Calculated properties

LDA run on Mo6NiTe8 (R-3, rhombohedral) finished: density of states within about 0.4 eV of the Fermi level = 0.674 states/eV per atom
GFN1-xTB (tight binding) run on ordered WSe1.75S0.25 (Cm, monoclinic) finished: hole mass (harmonic mean over directions) = 1.155 m_e
PW91 run on dhcp Pd (P63/mmc), started as P63/mmc finished: density of states within about 0.2 eV of the Fermi level = 2.246 states/eV per atom, mean Fermi velocity = 2.203 10⁵ m/s, shear modulus (Hill average) = 39.84 GPa, Young's modulus (Hill average) = 111.1 GPa, energy relative to the fcc structure = 14.36 meV/atom; vs measured: Pd (fcc, Fm-3m): shear modulus 43.5 GPa, Young's modulus 115 GPa (293 K, static)
GGA-PBEsol run on barium metaplumbate (Imma, orthorhombic), +1.6% biaxial strain in the (001) plane finished: energy relative to the unstrained cell = 4.374 meV/atom, mean in-plane stress, positive in tension = 2.651 GPa
GFN1-xTB (tight binding) run on hexagonal close-packed titanium finished: volume = 18.3 Å³/atom; vs measured: volume 17.66 Å³/atom (diffraction)
r²SCAN run on dinickel germanide (P6_3/mmc, hexagonal), at 5 GPa finished: volume = 11.2 Å³/atom
r²SCAN run on Sn2Si3GeSb8 (Pm) finished: volume = 31.6 Å³/atom
GGA-PBEsol run on HfSnO4 (P4/mmm, tetragonal) finished: volume = 10.8 Å³/atom